GeTiN2O in I4mm by SevenNet-0 (machine-learned potential) → B0 156 GPa
TiPO4 in Cmcm by PBEsol → B0 121 GPa; vs experiment: bulk modulus 72 GPa (single crystal, room-temperature X-ray diffraction under pressure)
MgLaAl2 in P4/mmm by MACE-MPA-0 (machine-learned potential) → B0 55 GPa
LaPdCuGa in R3m by MACE-MPA-0 (machine-learned potential) → B0 67 GPa
TiSiN2O in Cc by PBEsol → B0 107 GPa
Ti3Ru2Ir in P4/mmm by PBEsol → B0 237 GPa
SrRuHgH6 in R3m by AM05 → B0 39 GPa
YGa2Ge2 in P-3m1 by PBEsol → B0 73 GPa
In2Ga2Sb3As in C2 by PBEsol → B0 50 GPa
Ba3Mg3Sb2AsH3 in R3 by PET-MAD-S 1.6 (machine-learned potential) → B0 35 GPa
CdCoNiPb in F-43m by PBEsol → B0 107 GPa
Al2B5N6P in R3m by PET-MAD-S 1.6 (machine-learned potential) → B0 269 GPa
Cd2Ge2P3Sb in C2 by PET-OMat-S (machine-learned potential) → B0 55 GPa
CsVTeSe2 in P-1 by PBEsol → B0 12 GPa
Pb3TeO4I2 in Amm2 by PBEsol → B0 45 GPa
Ag2AuIn in P4/mmm by PET-OMat-S (machine-learned potential) → B0 85 GPa